1. ordered Hf0.75Ti0.25N (space group Pm-3m), +1.2% uniaxial strain along [111]: r2SCAN theoretical energy gap 0.00 eV
2. Ag2SiTeO6 (space group R3), +3.6% biaxial strain in the (0001) plane: LDA (remark: doubtful) energy relative to the unstrained structure 25.63 meV/atom
3. stishovite (SiO2) (space group P42/mnm), -1.2% uniaxial strain along [110]: MACE-MPA-0 (machine-learned potential) average volume per atom 8.0 Å³ per atom [expt.: unstrained SiO2 (P42/mnm): volume 7.75 Å³/atom (diffraction)]
4. Ta3TiC4 (space group Cmmm): r2SCAN electronic DOS in a window of about ±0.2 eV centered on the Fermi energy 0.304 states/eV per atom
5. TiS2 (space group P-3m1), +1.5% biaxial strain in the (0001) plane: r2SCAN (remark: doubtful) electronic DOS in a window of about ±0.2 eV centered on the Fermi energy 0.071 states/eV per atom
6. MnFe2 (space group C2/m): LDA electronic DOS in a window of about ±0.4 eV centered on the Fermi energy 1.359 states/eV per atom, largest atomic spin magnetic moment 1.019 μ_B
7. TiBr2 (space group Fm-3m): r2SCAN GH 18.18 GPa, Young's modulus (Voigt–Reuss–Hill average) 48.38 GPa, largest atomic spin magnetic moment 1.484 μ_B, ν_VRH 0.331, speed of sound (longitudinal, polycrystalline) 3.947 km s⁻¹, shear sound speed (polycrystalline) 1.985 km s⁻¹
8. Cs2BiPb3 (space group R-3m): PBEsol average volume per atom 36.9 Å³ per atom
9. ordered GaP0.5Sb0.5 (space group R3m), on the lattice of In2PSb: PBEsol electronic DOS in a window of about ±0.2 eV centered on the Fermi energy 0.097 states/eV per atom
10. R-phase BiFeO3, +2.4% biaxial strain in the (0001) plane: SevenNet-0 (machine-learned potential) average volume per atom 13.4 Å³ per atom [expt.: unstrained BiFeO3 (R3c): volume 12.40 Å³/atom (10 K, diffraction)]
11. Cd2Zn2S3Te (space group P3m1): PET-OMat-S (machine-learned potential) average volume per atom 25.3 Å³ per atom
12. Ba3Sr3Mn2N6 (space group P-6): PBEsol net magnetization 0.15 μB/atom
13. NaHgH3 (space group Pm-3m): r2SCAN average volume per atom 12.4 Å³ per atom
14. KAlSiO4 (space group P31c): PBEsol formation enthalpy -2.86 eV atom⁻¹ [expt.: K2Al2Si2O8 (phase not stated): formation enthalpy -1013.4 kcal/mol (298 K)]
15. GaBN2 (space group R3m): PBEsol harmonic mean of the directional hole effective masses 0.582 m0, GH 134.3 GPa, Young's modulus (Voigt–Reuss–Hill average) 340.8 GPa, C11 386.2 GPa, C12 178.3 GPa
16. RuSi (space group P-6m2): PBE lowest zone-centre optic mode frequency (negative when imaginary) 270.9 1/cm
17. CuSn4 (space group Ccce), -3% uniaxial strain along [010]: SCAN (remark: doubtful) electronic DOS in a window of about ±0.2 eV centered on the Fermi energy 0.420 states/eV per atom, energy relative to the unstrained structure 7.237 meV/atom
18. TaNb2N3 (space group P-6m2): LDA (remark: doubtful) electronic DOS in a window of about ±0.2 eV centered on the Fermi energy 0.095 states/eV per atom
19. In2GaP3 (space group Imm2), +0.8% uniaxial strain along [010]: HSE06@PBE theoretical energy gap 1.58 eV
20. ZnY6Ag (space group P-6m2), on the lattice of MgY6Ag: PBE mean NN distance 3.360 angstrom, mean Zn-site bond distance (CN = 12) 3.424 angstrom
21. MoSeTe (space group R3m), +4.5% shear strain between [1-100] and [11-20]: PBE+D3(BJ) theoretical Eg (direct) 1.248 eV
22. Sc2InN3 (space group Immm): PBE average volume per atom 12.0 Å³ per atom
23. AsInP2 (space group Cm): PET-OMat-S (machine-learned potential) lowest zone-centre optic mode frequency (negative when imaginary) 48.38 1/cm
24. TiPdSi2 (space group Pmc2_1), -2% biaxial strain in the (010) plane: PBE cell parameter a 3.673 angstrom, lattice parameter b 10.53 angstrom, unit-cell edge length c 6.097 angstrom, mass per unit volume 5.926 g/cm³, mean NN distance 2.478 angstrom, shortest Si–X distance (X in the first shell) 2.407 angstrom
25. WReS2Te2, free-standing 2D crystal: PBE (remark: doubtful) work function 3.58 eV
26. InSe, sheet, +1% biaxial strain in its plane: PET-OMat-S (machine-learned potential) energy relative to the unstrained structure 1.403 meV/atom, mean normal membrane stress (tension positive) 0.608 N/m
27. TiNiGe (space group F-43m), on the lattice of TiNiSn: PBEsol largest atomic spin magnetic moment 0.000 μ_B, ν_VRH 0.181, speed of sound (longitudinal, polycrystalline) 5.226 km s⁻¹, shear sound speed (polycrystalline) 3.261 km s⁻¹, Debye temperature from elastic wave velocities 417.3 K
28. SnSb2O6 (space group R3): MACE-MPA-0+D3(BJ) (machine-learned potential) formation enthalpy -1.46 eV atom⁻¹
29. ordered PdGe0.25Si0.75 (space group P2_1): optB88-vdW formation enthalpy -0.41 eV atom⁻¹
30. SnWO5 (space group Pmc2_1), +2% uniaxial strain along [001], other dimensions held: PBEsol ε(0) 8.5
31. AsB3O6 (space group C2), +2% uniaxial strain along [001]: r2SCAN cell parameter a 6.961 angstrom, lattice parameter b 5.084 angstrom, unit-cell edge length c 6.405 angstrom, mass per unit volume 3.092 g/cm³, mean NN distance 1.410 angstrom, shortest As–X distance (X in the first shell) 1.768 angstrom
32. TiO2 (space group P4_2/nmc): PBEsol (remark: doubtful: the cell is unstable against strain in DFT) C11 299.6 GPa, C12 331.2 GPa, C13 67.64 GPa, C33 193.8 GPa, C44 -152.1 GPa